Simulation summary

We ran DFT (PBEsol) on tin on the gallium site (Sn_{Ga}) (site 1 of 2) in Ga1 In2 N3 (space group P3m1, no. 156) (1-in-6 replacement) and found that its calculated E_gap (HOMO-LUMO) is 0.000 eV.
When C2 Si1 V1 (space group P3m1, no. 156) is calculated with DFT (PBEsol), the N(E) within ~0.2 eV of E_F is 0.414 states/eV per atom.
When a free-standing 2D crystal of Al1 Ga1 O3 (space group R3m, no. 160) (thickness 1 layer) is calculated with SevenNet-0+D3(BJ) (machine-learned potential) (remark: doubtful: the reference from which the result counts may be unsound), the cleaving energy is 0.80 J m⁻².
When Cu1 S1 Se1 (space group Pmn21, no. 31) is calculated with DFT (PBE), the density ρ is 5.269 g/cc, the ⟨d_NN⟩ is 2.287 Å, the cell length a is 3.705 Å, the lattice constant b is 4.908 Å, the c-axis length is 6.052 Å and the average distance from S to the nearest atom is 2.213 Å.
We ran r2SCAN+D3(BJ) on a neutral oxygen vacancy defect (v_{O}) (site 2 of 3) in H4 Mg3 O5 (space group P-3m1, no. 164) (48-site supercell, all Δμ = 0 relative to the elemental phases) (remark: doubtful: it includes the strain energy of another functional's geometry) and found that its defect formation energy is 4.25 eV.
When a neutral O vacancy (site 1 of 6) in GaAl3O6 (space group Cm) (30-atom cell, from the pure elements) is calculated with DFT (r2SCAN) (remark: doubtful: it includes the strain energy of another functional's geometry), the defect formation energy is 5.44 eV.
When a neutral nitrogen vacancy defect (v_{N}) (site 5 of 8) in Ge3 N8 Si3 (space group Pm, no. 6) (28-site supercell, all Δμ = 0 relative to the elemental phases) is calculated with MACE-MPA-0 (machine-learned potential), the defect formation energy is 2.10 eV.
When Sc6AlInN8 (space group Cm) is calculated with DFT (PBE), the electron effective mass m* is 0.34 mₑ.
We ran DFT (PBE) on the (11-20) surface of europium digermanide (space group P6/mmm, no. 191) (8.8 Å thick film) and found that its net spin moment is 2.31 μB per atom.
When Bi4 Ge2 Pb1 Sn1 Te10 (space group P1, no. 1) is calculated with PET-OMAD-S (machine-learned potential), the incompressibility is 30 GPa.
We ran DFT (r2SCAN) on N1 Na1 Sn1 (space group P63mc, no. 186) and found that its cell length a is 3.333 Å and its c-axis length is 10.86 Å. When it is measured, a = 3.331, c = 10.892 Å (220 K, diffraction).
When a free-standing 2D crystal of Janus SnSSe (3-layer slab) is calculated with PBE+D3(BJ) (remark: doubtful), the conduction band minimum below the vacuum level is 5.02 eV.
When nitrogen on the oxygen site (N_{O}) (site 3 of 8) in silica (space group C2, no. 5) (12.5% N-doped) is calculated with HSE06@PBE, the calculated width of the largest electronic gap close to E_F is 3.662 eV, the calculated E_gap (HOMO-LUMO) is 2.725 eV, the total spin magnetic moment of the cell is 1 μB and the highest spin magnetic moment among all atomic sites is 0.289 μB. In experiments on undoped SiO2 (α-quartz, P3121), the band gap is 8.9 eV.
We ran GFN1-xTB (tight binding) on silver iodide (space group F-43m, no. 216) and found that its incompressibility is 42 GPa. In experiments on it, the bulk modulus is 24.3 GPa (zincblende).
When a sheet of SnPtS2SeTe (space group Pm) (1 layer) is calculated with PBE+D3(BJ) (remark: doubtful), the conduction band minimum below the vacuum level is 4.23 eV.
We ran r2SCAN+rVV10 on Al2 B4 N1 P5 (space group C222, no. 21) and found that its directional harmonic mean hole mass ⟨1/m_h*⟩⁻¹ is 0.403 mₑ.
When a neutral oxygen vacancy defect (v_{O}) (next to 2 Hf and 1 Sn) in Hf1 O4 Sn1 (space group I41md, no. 109) (24-atom simulation cell) is calculated with DFT (r2SCAN), the average outward displacement of the defect's nearest neighbors is -0.053 Å and the largest displacement of a host atom is 0.683 Å.
When a neutral nickel vacancy defect (v_{Ni}) (site 1 of 3) in Co1 Fe2 Ni4 Pd1 (space group Pmmm, no. 47) (32-atom simulation cell) is calculated with DFT (PBEsol), the average outward displacement of the defect's nearest neighbors is -0.018 Å and the largest displacement of a host atom is 0.047 Å.
We ran PBE+D3(BJ) on neutral antisite chlorine on the bromine sublattice (Cl_{Br}) in Br1 Cl1 V1 (space group Cm, no. 8) (36-site supercell, all Δμ = 0 relative to the elemental phases) and found that its defect formation energy is -0.39 eV.
We ran DFT (PBEsol) on a neutral oxygen vacancy defect (v_{O}) in beta-manganese dioxide (24-atom supercell, Mn-rich conditions) and found that its defect formation energy is 0.42 eV.
When N4 O2 Si2 Ti1 Zr1 (space group P1, no. 1) is calculated with MACE-MPA-0+D3(BJ) (machine-learned potential), the G_VRH is 44.10 GPa, the aggregate Young's modulus Y (VRH) is 114.4 GPa, the highest Γ-point phonon frequency of the simulation cell is 900.9 cm⁻¹, the Hill-averaged Poisson ratio is 0.297, the longitudinal acoustic velocity (polycrystalline average) is 6.807 km s⁻¹ and the v_t (polycrystal) is 3.660 km s⁻¹.
We ran rSCAN on antimony on the selenium site (Sb_{Se}) in Hg4 Se1 Te3 (space group P-43m, no. 215) (1-in-4 replacement) (remark: doubtful: it includes the strain energy of another functional's geometry) and found that its energy of substitution is 0.89 eV.
We ran LDA (VWN) on a free-standing 2D crystal of vanadium disulfide (space group P-3m1, no. 164) (4-layer slab) and found that its N(E) within ~0.2 eV of E_F is 0.675 states/eV per atom.
When a neutral germanium vacancy defect (v_{Ge}) in Ge1 Si1 Sn2 (space group R3m, no. 160) (28-atom simulation cell) is calculated with hybrid DFT (HSE06), the total spin magnetic moment of the cell is 0.000 μB and the highest spin magnetic moment among all atomic sites is 0.193 μB.
We ran DFT (PBEsol) on a neutral indium vacancy defect (v_{In}) in Al1 Ga1 In2 O6 (space group P-6m2, no. 187) (30-atom simulation cell) and found that its total spin magnetic moment of the cell is 3 μB and its highest spin magnetic moment among all atomic sites is 0.295 μB.
We ran MEAM (force field) on the (110) surface of Fe2CoNi (space group Pmmm) (4.0 Å film) and found that its E_surf is 2.11 J m⁻².
When the (100) surface of Cd1 Hg4 S5 (space group Imm2, no. 44) (6.2 Å thick film) is calculated with DFT (LDA), the conduction band minimum below the vacuum level is 4.89 eV.
When a free-standing 2D crystal of Bi4 S3 Se3 (space group C2/m, no. 12) (thickness 1 layer) is calculated with PBE+D3(BJ), the ⟨d_NN⟩ is 2.812 Å, the thickness between the outermost atoms is 6.962 Å, the cell length a is 4.061 Å and the lattice constant b is 7.036 Å.
When the (111) surface of L12 TiPd3 (space group Pm-3m) (4.5 Å film) is calculated with SevenNet-l3i5 (machine-learned potential), the E_surf is 1.08 J m⁻².
We ran PET-OMAD-S (machine-learned potential) on the (001) surface of Mg2 O3 Zn1 (space group Immm, no. 71) (13.6 Å thick film) and found that its E_surf is 2.17 J m⁻².
When As1 Ga4 Sb3 (space group P-43m, no. 215) is calculated with SCAN (remark: doubtful), the N(E) within ~0.4 eV of E_F is 0.030 states/eV per atom.
When a neutral selenium vacancy defect (v_{Se}) in clausthalite (lead selenide) (32-atom simulation cell) is calculated with HSEsol, the total spin magnetic moment of the cell is 0.000 μB and the highest spin magnetic moment among all atomic sites is 0.000 μB.